Cd1 Mg2 Se8 Sn5 (space group Pm) (+2.4% biaxial strain in the (001) plane) was studied in rev-vdW-DF2, where its volume equals 28.7 Å³ per atom.
ordered Hf$_{0.5}$Ti$_{0.5}$O$_{2}$ (space group Pmn2$_{1}$) was studied in GGA-PBE, where its volume equals 11.7 Å³ per atom.
AgCuAs2S2 (space group Pmn21) was studied in r2SCAN+D4, where its volume equals 20.9 Å³ per atom.
Within GFN1-xTB (tight binding), C1 Ge3 Si4 (space group P-43m) (+1% uniaxial strain along [111]) is found to have a volume of 19.6 Å³ per atom.
ordered Ga$_{0.5}$Al$_{1.5}$O$_{3}$ (space group R-3) was studied in SevenNet-l3i5 (machine-learned potential), where its volume equals 9.6 Å³ per atom.
GeSiCSn (space group Pmn21) (+1.5% uniaxial strain along [100]) was studied in GGA-PBEsol, where its volume equals 16.9 Å³ per atom.
Within GGA-PBEsol, MnP-type CrP is found to have a volume of 11.7 Å³ per atom. Measurements on it find a volume of 12.47 Å³/atom (diffraction).
Within SevenNet-0 (machine-learned potential), TiWCu2 (space group P4mm) (remark: doubtful: it relaxed to a cell whose proportions differ from the given one's by over 8%) is found to have a volume of 13.9 Å³ per atom.